DFT results

Q: What does SevenNet-0 (machine-learned potential) give for a 2D sheet of Cd₂ZnCl₆ (+3.6% in-plane biaxial strain) (remark: without LO-TO splitting)?
A: The highest Γ-point phonon frequency is 201 cm^-1.

Q: What does SevenNet-0 (machine-learned potential) give for SnC₃O₈ (#5) (remark: without LO-TO splitting)?
A: The highest Γ-point phonon frequency is 1157 cm^-1.

Q: What does SevenNet-l3i5 (machine-learned potential) give for ordered ZnS₀.₅Se₀.₅ (#115) (uniaxial strain ε = -1% along [100]) (remark: without LO-TO splitting)?
A: The highest Γ-point phonon frequency is 269 cm^-1.

Q: What does PET-MAD-S 1.6 (machine-learned potential) give for LuIn₂Al (#123) (remark: without LO-TO splitting)?
A: The highest Γ-point phonon frequency is 204 cm^-1.

Task: estimate the r²SCAN result for LiAgO (#216) (remark: without LO-TO splitting).
Answer: highest Γ-point phonon frequency 253 cm^-1

Q: What does MACE-MPA-0 (machine-learned potential) give for CdZnSeO (#24) (remark: without LO-TO splitting)?
A: The highest Γ-point phonon frequency is 409 cm^-1.

Task: estimate the r²SCAN result for diamond-cubic Ge (#227) (remark: without LO-TO splitting).
Answer: highest Γ-point phonon frequency 299 cm^-1
Experiment gives Ge (Fd-3m) a highest zone-centre phonon of 300.7 cm⁻¹ (diamond, single crystal, 298 K, Raman scattering).

Q: What does DFT-LDA give for CsCl-type RuAl (6 GPa) (remark: without LO-TO splitting)?
A: The highest Γ-point phonon frequency is 341 cm^-1.

Task: estimate the PET-OMat-S+D3(BJ) (machine-learned potential) result for GeTi3O8 (P312) (-3% uniaxial strain along [0001]) (remark: without LO-TO splitting).
Answer: highest Γ-point phonon frequency 1035 cm^-1

Q: What does CHGNet 0.3.0 (machine-learned potential) give for Th₂SbN₂ (#139) ((001)-plane biaxial strain: -2%) (remark: without LO-TO splitting)?
A: The highest Γ-point phonon frequency is 442 cm^-1.

Q: What does GGA-PBE give for Ba₂TiSnO₆ (#225) ((110) biaxial strain, ε∥ = +2.25%, ε⊥ = 0) (remark: without LO-TO splitting)?
A: The highest Γ-point phonon frequency is 664 cm^-1.

Task: estimate the rev-vdW-DF2 result for CrTaS₄ (#187) (remark: without LO-TO splitting).
Answer: highest Γ-point phonon frequency 462 cm^-1

Task: estimate the DFT-LDA result for LiGaO2 (P63/mmc) (remark: without LO-TO splitting).
Answer: highest Γ-point phonon frequency 971 cm^-1

Task: estimate the r²SCAN result for zinc-blende MgSe (remark: without LO-TO splitting).
Answer: highest Γ-point phonon frequency 274 cm^-1

Task: estimate the PET-MAD-S 1.6 (machine-learned potential) result for Cd3BiPAs2 (P-6m2) (remark: without LO-TO splitting).
Answer: highest Γ-point phonon frequency 250 cm^-1

Q: What does MS2 give for wurtzite GaP (P63mc) (remark: without LO-TO splitting)?
A: The highest Γ-point phonon frequency is 381 cm^-1.
In experiments on GaP (zinc blende, F-43m), the highest zone-centre phonon is 367.3 cm⁻¹ (300 K, Raman scattering).